Simulation summary

Within mTASK, rock-salt RbCl (on the r2SCAN+rVV10 structure) is found to have a calculated direct band gap of 9.91 eV. Measurements on RbCl (Fm-3m) find a band gap of 8.3 eV. rock-salt RbI was studied in LDA, where its a equals 7.105 Å. Experimentally, it has a = 7.34 Å. Within r2SCAN, monoclinic W₂LuKO₈ in C2/c is found to have an a of 10.632 Å, a lattice constant b of 10.267 Å, a lattice constant c of 7.485 Å and an interaxial angle β of 130.82 °. Experiment gives it a = 10.576, b = 10.214, c = 7.487 Å (single crystal, single-crystal X-ray diffraction, on the paper's own axes). monoclinic WK₂O₄ in C2/m was studied in MS2, where its cell volume per atom equals 18 Å^3/atom. Experiment gives it a volume of 18.36 Å³/atom (diffraction).